DFT results

crystal, symmetry, expt., theory, average volume per atom [Å³ per atom]
Ca₃SbN, #166, Ca3SbN (Pm-3m): volume = 22.87 Å³/atom (diffraction), r2SCAN, 24